Simulation summary

Crystal, Symmetry, Case, Theory, Remark, Result, measured
lanthanum chromite, R3̄c, -, DFT-HSE06, -, lowering of the HSE06 energy gap when all spins are set parallel 0.87 eV; HSE06 energy gap of the FM spin configuration 3.60 eV, -
Co₃UB₂, P6/mmm, -, DFT-r2SCAN, -, bulk modulus 241 GPa, -
CuNbRe2S4, P-1, -, DFT-PBE, -, cell volume per atom 17.5 A^3/atom, -
RuSbAs, Pmn2₁, -, DFT-HSE06, -, calculated energy gap 0.77 eV, -
ordered RbI₀.₈Br₀.₂, P6̄m2, -, r2SCAN+rVV10, -, cell volume per atom 46.9 A^3/atom, -
InPtNb, P6̄2m, -, DFT-r2SCAN, -, ρ 12.50 g/cm^3; energy relative to competing phases 203 meV/atom; cohesive energy Ec 5.19 eV per atom; density of states at the Fermi level 0.77 per eV per atom, -
Ti6BiSb, Pmna, -, DFT-PBE, -, cell volume per atom 18.3 A^3/atom, -
Ir2Be3, P-3m1, -, DFT-r2SCAN, -, cell volume per atom 11.9 A^3/atom, -
KFeO2, Pna21, -, r2SCAN+U+rVV10, -, ρ 3.35 g/cm^3, -
BeB₅P₃, P3m1, -, DFT-PBE, -, ΔHf -0.23 eV per atom, -
Li2CuGaP2, P-4m2, -, the Wannier-Mott model (on r2SCAN's masses and permittivity), -, calculated electron–hole binding energy counted in the optical gap E_opt 0.01 eV, -
FeZr₂P₂, P6₃/mmc, non-spin-polarized, DFT-r2SCAN, -, ΔHf -1.10 eV per atom, -
Ni₄ThSi, Cmmm, -, DFT-r2SCAN, -, ρ 9.84 g/cm^3; cohesive energy Ec 5.47 eV per atom; density of states at the Fermi level 0.606 per eV per atom, -
Sc₂ZnSe₄ spinel, -, compare: mixture, DFT (LDA), -, DFT-LDA atomic volume 22.37 A^3/atom; E_f (LDA) -1.419 eV per atom, -
GaAu₂BS₄, I222, -, DFT-r2SCAN, -, calculated Eg^dir 0.72 eV; calculated band-gap energy (incl. SOC) 0.61 eV, -
ZnNi₃, I4/mmm, -, DFT-r2SCAN, -, net magnetic moment μ 0.32 Bohr magnetons per atom, -
KSiBO₄, C2, -, DFT-r2SCAN, -, net magnetic moment μ 0.00 Bohr magnetons per atom, -
RhCoFeMn, F4̄3m, -, DFT-PBE, -, cell volume per atom 12.9 A^3/atom, -
Sc3Pt3AlSi2, P-62m, -, DFT-PBE, -, ρ 8.86 g/cm^3; energy relative to competing phases 14 meV/atom; cohesive energy Ec 5.77 eV per atom; density of states at the Fermi level 0.46 per eV per atom, -
nickel(III) phosphate, C2/c, -, r2SCAN+rVV10, -, largest atomic magnetic moment 0.97 Bohr magnetons; μ_0M_s 0.20 T; spin polarization ratio at the Fermi energy (absolute value) 28 %, -
W2Te3S, P1, no spin, r2SCAN+rVV10, -, cell volume per atom 24.3 A^3/atom, -
Li5DyS4, R-3m, compare: mixture, DFT-PBEsol, 4f levels left out, PBEsol equilibrium volume 17.54 A^3/atom; formation energy calculated with the PBEsol functional -1.526 eV per atom, -
Ni₃Lu₂, Cmce, -, DFT-r2SCAN, -, net magnetic moment μ 0.00 Bohr magnetons per atom, -
Zn₄RbAs₃, R3̄m, -, DFT-r2SCAN, -, calculated Eg^dir 0.29 eV, "Zn4RbAs3 (P4/mmm): band gap = 0.58 eV (polycrystal, Arrhenius fit of intrinsic resistivity above 595 K)"